DFT results

MgS [P63mc], +2% biaxial strain in the (0001) plane | B3LYP | computed smallest direct gap 4.729 eV
ordered ZnS₀.₅Se₀.₅ [Pmc2₁] | DFT (PBEsol) | volume 20.8 Å³/atom
Co₃Fe₄Ni [I4/mmm] | DFT (PBEsol) | density of states within about 0.2 eV of the Fermi level 1.037 states/eV per atom | spin polarisation near the Fermi level -69.86 % | largest spin moment on one atom 2.819 μB
AgCl₆Cs₂Sb double perovskite, +1% (110) biaxial strain | r2SCAN meta-GGA (remark: doubtful) | mean electron effective mass 0.36 m_e
ordered Mg₀.₈Cd₀.₂O [Immm], under 8 GPa pressure | SevenNet-l3i5+D3(BJ) (machine-learned potential) | volume 9.8 Å³/atom
Ba₂O₆TiV [C2/c] | PBE+U | formation energy -3.21 eV/atom
cubic I₃PbRb | revPBE | hole mass (harmonic mean over directions) 0.178 m_e | shear modulus (Hill average) 5.77 GPa | Young's modulus (Hill average) 15.05 GPa | elastic constant C11 29.57 GPa | elastic constant C12 4.44 GPa
GaAlPSb [Pmm2] | DFT (PBEsol) (remark: doubtful: the gap is so narrow that the bands may be inverted) | hole mass (harmonic mean over directions) 0.152 m_e
CuInBr4 [P2/m] | DFT-LDA | shear modulus (Hill average) 10.69 GPa | Young's modulus (Hill average) 28.09 GPa | Poisson's ratio (Hill average) 0.314
gamma-BrCu, biaxially strained by +2% in the (111) plane, cell otherwise fixed | r2SCAN meta-GGA (remark: without LO-TO splitting) | highest zone-center phonon frequency 114 cm-1; vs experimental value: unstrained BrCu (F-43m): highest zone-centre phonon = 135 cm⁻¹ (77 K, inelastic neutron scattering)
hieratite (F₆K₂Si), +2% (001) biaxial strain | DFT (PBE) | static dielectric constant 7.1
γ-N₄Si₃, +0.75% (001) biaxial strain | HSE06@PBE | computed band gap 4.59 eV; vs experimental value: unstrained N4Si3 (c (cubic), Fd-3m): band gap = 4.8 eV
Mo3WS8 [Imm2], +1% biaxial strain in the (010) plane | GFN1-xTB (tight binding) (remark: doubtful: it relaxed to a cell whose proportions differ from the given one's by over 8%) | volume 17.9 Å³/atom
Al8AsPSb6 [Amm2] | DFT-LDA | mean electron effective mass 0.16 m_e
S₄Se₃Zn₇ [R3m], ordered, space group R3m, 29% unlike pairs | PBE0 | computed smallest direct gap 3.243 eV
ordered Al₀.₅In₀.₅P [P3m1] | GFN1-xTB (tight binding) | volume 21.6 Å³/atom
defect chalcopyrite CdIn2Te4 [I-4], on the lattice of CdGa2Te4 | DFT (PBE) | computed smallest direct gap 0.888 eV; vs experimental value: unstrained CdIn2Te4 (I-4): smallest direct gap = 1.25 eV
ordered SrHf₀.₅Zr₀.₅O₃ [P4/m] | HSE06@PBE | computed smallest direct gap 5.504 eV
ordered LiSn₀.₅Si₀.₅ [P6₃/mmc], under 2 GPa pressure | PW91 | computed band gap 0.00 eV
In3AlBi4 [P3m1] | DFT (PBEsol) | volume 36.4 Å³/atom
ordered ZnS₀.₆Se₀.₂Te₀.₂ [Imm2] | DFT (PBEsol) | volume 21.4 Å³/atom
Sr2LaNbO6 [P4/mmm] | MACE-MPA-0 (machine-learned potential) | formation energy -2.85 eV/atom
GaIMnSe₂ [P2/m] | DFT-LDA (remark: not the ground state) | net magnetic moment 0.86 μB/atom
AlIn₂N₃ [I4̄m2] | MACE-MPA-0 (machine-learned potential) | elastic constant C44 85.03 GPa
GePdPtSi [Pm], under 5 GPa pressure | r2SCAN meta-GGA | density of states at the Fermi level 0.235 states/eV per atom
HfN₃TiV [P3m1] | PET-OMat-S (machine-learned potential) | lowest optical phonon at the zone centre (negative if imaginary) 121.2 cm⁻¹
Cd3Sn5O8 [Imm2] | r2SCAN meta-GGA | computed smallest direct gap 0.426 eV
S₂SnZn [P6̄m2] | DFT-LDA (remark: without LO-TO splitting) | highest zone-center phonon frequency 402 cm-1
ordered CoZr₀.₅Ti₀.₅O₃ [R3] | SevenNet-l3i5 (machine-learned potential) | elastic constant C44 36.85 GPa | Poisson's ratio (Hill average) 0.368 | longitudinal speed of sound in a polycrystal 6.404 km/s | transverse speed of sound in a polycrystal 2.929 km/s | elastic Debye temperature 438.4 K
Cd₅MgS₃Se₃ [P3m1] | r2SCAN meta-GGA | formation energy -0.91 eV/atom
AsBi₃Se₃Te₃, two-dimensional crystal | DFT-LDA (remark: doubtful) | ionization energy 5.64 eV
Ba₂CdS₆Te [I4/m] | MACE-MPA-0 (machine-learned potential) | volume 27.1 Å³/atom